Simulation summary

Fe$_{2}$In$_{2}$Cr$_{7}$S$_{16}$ in R3m, #160, transition: Curie by r²SCAN fit to orders => mean-field estimate of the Curie point from J$_{ij}$ fitted to spin-configuration energies 607 K, Weiss temperature θ from a fit to spin-configuration energies -280 K
KPtAs in P$\bar{6}$m2, #187 by r²SCAN => mean atomic volume 26.0 Å³/atom
EuCO$_{3}$ in R32, #155 by r²SCAN+U, with Eu²⁺ and U = 5 eV => lowest-lying empty 4f level position calculated with r2SCAN + Hubbard U 12.8 eV, position of the highest occupied 4f level (r2SCAN+U) 2.2 eV
Na$_{5}$LiO$_{3}$ in Cmme, #67 by GGA-PBE => calculated density 2.32 g cm⁻³, energy above the convex hull of competing phases 48 meV/atom, energy of cohesion 3.08 eV/atom
MgZr2Ni2 in P4/mbm, compare: mixture by GGA-PBE => V$_{atom}$ (PBE) 17.35 Å³/atom, PBE formation energy -0.394 eV/atom
Lu3ScPt5 in P-62m by GGA-PBE => computed band gap E$_{g}$ 0.00 eV
WC-type NbN in P$\bar{6}$m2, #187 by r²SCAN => mean atomic volume 10.9 Å³/atom; vs measured: volume 10.44 Å³/atom (diffraction)
RbPbCl$_{2}$F in Amm2, #38 by HSE => mean atomic volume 31.4 Å³/atom